First-principles data

4H-ZnS(10-10) surface, 13.3-Å-thick slab by HSE06@PBE → E_vac − E_CBM 3.68 eV; vs lab value: ZnS (phase not stated): electron affinity 3.8 eV
Mg5SSe3Te(100) surface (space group Imm2), 8.6-Å-thick slab by TPSS → E_vac − E_VBM 5.51 eV
GeBi2Te4 (space group R3m), free-standing 2D crystal, 1L by LDA (remark: doubtful) → E_vac − E_VBM 4.83 eV
ZrTaWMoAl12 (space group Pmm2) by EAM (force field) → polycrystalline transverse sound velocity 1.719 km s⁻¹, elastic-constant Debye temperature TD 225.4 K
Cu2PbO2 (space group C2/c) by PBE → a-axis length 8.269 Å, b-axis length 8.462 Å, c-axis length 6.102 Å, β angle of the conventional unit cell 132.3 °; vs lab value: a = 8.223, b = 8.289, c = 6.015 Å (diffraction, on the paper's own axes)
PtNiGeSi(010) surface (space group P21/m), 7.2-Å-thick slab by PBEsol (remark: doubtful: it includes the strain energy of another functional's geometry) → γ_surf 1.65 J m⁻²
BeZn2S2Te(010) surface (space group Imm2), 5.9-Å-thick slab by PBEsol → E_vac − E_VBM 4.94 eV
Pb2SnSe2Te(010) surface (space group Imm2), 6.2-Å-thick slab by HSE06@PBE → E_vac − E_CBM 3.09 eV
K2PtH6 (space group Fm-3m), neutral K vacancy, 36-atom cell by PBE → mean outward NN displacement Δr around the defect 0.105 Å, largest host-atom relaxation distance 0.120 Å
Ti2WGe6(001) surface (space group C222), 13.4-Å-thick slab by PET-MAD-S 1.6 (machine-learned potential) → γ_surf 1.41 J m⁻²
Pb2Mg3As2O2 (space group I4/mmm), neutral Mg self-interstitial, 36-atom supercell by PBEsol → largest host-atom relaxation distance 1.218 Å
HfZr3CN3 (space group R3m) by PBEsol → density of electronic states g(E) within roughly 0.4 eV on either side of the Fermi level 0.289 states/eV per atom
WSe2, neutral Se antisite on the W site in a sheet, 36-atom supercell by PBEsol → E_vac − E_VBM 4.79 eV
Zn3O2S(100) surface (space group Imm2), 3.5-Å-thick slab by HSE06@PBE → calculated electronic band gap 4.07 eV
TaNb2C3 (space group I4/mmm) by r²SCAN → a-axis length 3.164 Å, c-axis length 13.45 Å
3R-MoSe2 (space group R3m), free-standing 2D crystal, 3 layers thick by r2SCAN+rVV10 → calculated direct gap Eg,dir 1.508 eV; vs lab value: bulk MoSe2 (P63/mmc): smallest direct gap 1.55 eV (single crystal, 300 K, A exciton transition energy, exciton binding not added, piezoreflectance)
karrooite (MgTi2O5) (space group Cmcm), (001) surface, 10.1 Å film by PBE → mean nearest-neighbour (NN) spacing 1.853 Å, slab thickness between the outermost nuclei 9.072 Å, closest atom–atom distance 1.688 Å
MnP (space group Pnma) by PBE → density of electronic states g(E) within roughly 0.2 eV on either side of the Fermi level 1.039 states/eV per atom
ZrSnS2Se2 (space group P2/m) by PBE+D3(BJ) (remark: doubtful) → density of electronic states g(E) within roughly 0.2 eV on either side of the Fermi level 0.157 states/eV per atom
ThFe3 (space group R-3m) by r²SCAN → density of electronic states g(E) within roughly 0.4 eV on either side of the Fermi level 0.856 states/eV per atom, DOS spin polarization near EF -44.61 %, largest local magnetic moment (spin contribution) 2.548 Bohr magnetons
ordered Ge0.5Si0.5O2(110) surface (space group C2221), 5.1-Å-thick slab by PBE+D3 → E_vac − E_CBM 4.33 eV
ZnGeN2(010) surface (space group P21/c), 9.6-Å-thick slab by r²SCAN → E_vac − E_CBM 4.24 eV
Cd4Te3Se (space group P63mc) by PBEsol → enthalpy of formation -0.40 eV atom⁻¹
In2AlGaAsSb3 (space group Amm2), Cd substituting for Ga, 1-in-4 replacement by PBEsol → a-axis length 4.387 Å, b-axis length 8.832 Å, c-axis length 12.54 Å, average distance from the dopant site to its 4 nearest neighbors 2.736 Å, relative change in mean atomic volume 0.733 %
Cd2AlCr3S8 (space group R-3m) by r2SCAN+rVV10 → volume 19.2 Å^3/atom
4H-SnS2, free-standing 2D crystal, 1L by PBE+D3(BJ) → E_vac − E_CBM 5.17 eV; vs lab value: SnS2 (P-3m1): electron affinity 4.24 eV
brucite MgH2O2 (space group P-3m1) by SCAN → CBM effective mass 0.45 m_0
chalcopyrite ZnGeAs2, Al substituting for Zn, 1-in-8 replacement by PBE+D3 → calculated HOMO-LUMO gap 0.000 eV
TiVO4(100) surface (space group P-421m), 4.6-Å-thick slab by r²SCAN (remark: doubtful: it includes the strain energy of another functional's geometry) → γ_surf 0.92 J m⁻²
wurtzite CdS(10-10) surface, 14.3-Å-thick slab by HSE06@PBE → E_vac − E_VBM 6.60 eV; vs lab value: CdS (P63mc): ionisation energy 7.26 eV (photoemission)
Al3NPAs (space group P3m1) by r²SCAN → a-axis length 3.662 Å, c-axis length 9.077 Å, density 3.165 g cm⁻³, mean nearest-neighbour (NN) spacing 2.147 Å, closest atom–atom distance 1.885 Å
theophrastite (H2NiO2), free-standing 2D crystal, 1L by LDA → CBM effective mass 1.96 m_0